DFT results

Q: What does rev-vdW-DF2 give for Pt3SeS5 (P3m1) (+1.5% biaxial strain in the (0001) plane)?
A: The strain energy is 5.196 meV/atom and the mean in-plane normal stress in the tension-positive convention is 2.979 GPa.

Task: estimate the MACE-MPA-0 (machine-learned potential) result for Ge5Si9 (R3m) (-3% biaxial strain in the (0001) plane).
Answer: average volume per atom 20.4 Å³/atom

Task: estimate the HSE06@PBE result for ordered ZnS0.5Se0.5 (P3m1) (+3% biaxial strain in the (11-20) plane, other dimensions held).
Answer: computed direct gap Eg,dir 2.093 eV

Task: estimate the PBE+D4 result for Si2P2O (Cmc21) (+2% biaxial strain in the (001) plane).
Answer: direction-averaged hole mass mh (harmonic mean) 0.745 m₀, strain energy 5.264 meV/atom and mean in-plane normal stress in the tension-positive convention 2.457 GPa

Task: estimate the DFT-PBEsol result for Sc3Si2N3O4 (I-4m2) (at 10 GPa).
Answer: computed band gap 1.45 eV

Q: What does WC give for LiCd (Fd-3m) (on the lattice of LiAl) (remark: without LO-TO splitting)?
A: The highest Γ-point phonon frequency is 410 cm⁻¹.

Task: estimate the DFT-PBEsol result for ideal beta-cristobalite GeO2.
Answer: computed band gap 2.41 eV
In the lab, GeO2 (rutile, P42/mnm) shows a band gap of 4.68 eV (10 K, optical absorption).

Task: estimate the DFT (r2SCAN) result for Ga6Au4Rb (P-6m2).
Answer: mean density of states in a window of roughly ±0.4 eV centred on EF 0.294 states/eV per atom